Computed values

compound; space group; system; method; bulk modulus [GPa]; experiment
CoPtAl2; Fm-3m; on the lattice of CoNiAl2; DFT-r2SCAN; 299; -
Se4SnTi; P2/m; -; PBE+D3(BJ); 38; -
InAgO; C2/c; -; DFT-PBEsol; 57; -
NbAs; I41md; on the lattice of NbP; PET-OMat-S (machine-learned potential); 252; NbAs (tetragonal, I41md): bulk modulus 180 GPa (high-pressure XRD)
Al6Cu2Ru; P-3m1; -; PET-OMat-S (machine-learned potential); 100; -
AgAl3Ni; R3m; -; MACE-MPA-0 (machine-learned potential); 95; -
AgAuCd2; Fm-3m; on the lattice of AuAgZn2; optB88-vdW; 217; -
Ru6GeSi; P4/mmm; -; PET-OMat-S (machine-learned potential); 240; -
Bi-V; -; -; DFT-PBE; 53; Bi (R-3m): bulk modulus 30 GPa
HfMoN2; P-6m2; -; PET-OMat-S (machine-learned potential); 299; -
YSi2TaO8; I-4m2; -; DFT-PBE; 200; -
Mg4Al6O12S; I-43m; -; DFT-PBE; 101; -
BrKPSc; R3m; -; MACE-MPA-0 (machine-learned potential); 37; -
Zr2S3Se; P3m1; -; PBE+D3(BJ); 39; -
ordered AlAs0.5Sb0.5; P3m1; -; DFT-PBE; 56; -
SnGeSiN4; Cm; -; DFT-PBEsol; 228; -